GeSi₄ [R3m, #160] was studied in GFN1-xTB (tight binding) (remark: doubtful: the gap is so narrow that the bands may be inverted), where its CBM effective mass equals 0.31 m_e.
ScInGaN3 [C2/m] was studied in r²SCAN+rVV10+SOC (remark: doubtful: it includes the strain energy of another functional's geometry), where its enthalpy of formation equals -0.78 eV/atom.
Within PBE, MgCdZn₂S₄ [Pm, #6] (ε_biax = +3% in the (001) plane) is found to have a reciprocal of the direction-averaged inverse hole effective mass of 0.425 m_e, an E_strain of 12.39 meV/atom and a half-trace of the in-plane stress tensor (compression negative) of 3.049 GPa.
Within PBEsol, GeSiO₄ [P-42₁m, #113] (at 2.5 GPa) is found to have a mean atomic volume of 8.6 A^3/atom.
Within revTPSS, YSc₂InN₄ [Cm, #8] (remark: doubtful: it includes the strain energy of another functional's geometry) is found to have an enthalpy of formation of -1.36 eV/atom.
Within PBEsol, Cs₂YAgCl₆ [P4/mmm, #123] (P4/mmm-ordered, unlike-pair fraction 33%) is found to have a mean atomic volume of 30.6 A^3/atom.
Within PBEsol, B1 BaSe ((001) biaxial strain, ε∥ = +1.5%, ε⊥ = 0) (remark: without LO-TO splitting) is found to have a highest phonon wavenumber at q = 0 (without LO–TO splitting) of 111 cm^-1. When unstrained BaSe (Fm-3m) is measured, the highest zone-centre phonon is 100 cm⁻¹ (infrared reflection TO mode).
ScGe₂SbS₅ [P3m1, #156] was studied in LDA, where its bulk modulus B equals 57 GPa.
W₃PtS₂Se₆ [P3m1, #156] (under +4.5% shear between [1-100] and [0001]) was studied in GFN1-xTB (tight binding), where its average DOS within approximately ±0.4 eV of the Fermi level equals 0.216 states/eV per atom.
Li₂PbWO₆ [P4/m, #83] was studied in PET-MAD-S 1.6 (machine-learned potential) (remark: without LO-TO splitting), where its highest phonon wavenumber at q = 0 (without LO–TO splitting) equals 883 cm^-1.
Within HSE06@PBE, Zn₂InGaO₅ [P6₃/mmc, #194] is found to have a theoretical lowest direct band-gap energy E_dir of 2.873 eV. Measurements on it find a band gap of 3.23 eV (powder, optical gap).
CdHgSeTe [R3m] (+3% biaxial strain in the (0001) plane) was studied in PET-MAD-S 1.6 (machine-learned potential), where its wavenumber of the lowest-lying optical phonon at the Brillouin zone centre (negative if imaginary) equals 21.94 cm^-1.
Within r2SCAN, SnGeO₄ [I4₁md, #109] is found to have a theoretical band gap of 1.40 eV.
Hf2Ru2AsP [P-6] was studied in LDA, where its enthalpy of formation equals -0.99 eV/atom.
Within PBEsol, Pt₄Ge₃Si₃ [Pm, #6] is found to have a mean atomic volume of 16.6 A^3/atom.
NiPd [P-3m1, #164] was studied in LAK, where its enthalpy of formation equals 0.10 eV/atom.
BaSrZr₂O₆ [Pmm2, #25] was studied in r2SCAN, where its enthalpy of formation equals -3.57 eV/atom.
Within TPSS, Ta₂W₂MoN₅ [P3m1, #156] (remark: doubtful: the k-mesh, or the interpolation on it, may be too coarse) is found to have an average DOS within approximately ±0.2 eV of the Fermi level of 0.395 states/eV per atom.
Within RPBE, VO₂(R) is found to have a net magnetic moment μ of 0.33 μB/atom.
Within MACE-MPA-0 (machine-learned potential), CsCl-type LiAu [Pm-3m, #221] (ε_biax = +2% in the (111) plane) is found to have a mean atomic volume of 15.9 A^3/atom.
Y4GaSb [R-3m] was studied in LDA, where its average DOS within approximately ±0.2 eV of the Fermi level equals 0.912 states/eV per atom.
HfAsI [P3m1] (+2% biaxial strain in the (0001) plane, other dimensions held) was studied in PBE+D3(BJ), where its theoretical lowest direct band-gap energy E_dir equals 1.761 eV.
Within PBE, Ru₂NiSi₆ [Immm, #71] is found to have a mean atomic volume of 14.4 A^3/atom.
Within PBEsol, a two-dimensional crystal of As₂Se₃ (strained +0.8% along both in-plane axes) (remark: without LO-TO splitting) is found to have a highest phonon wavenumber at q = 0 (without LO–TO splitting) of 289 cm^-1.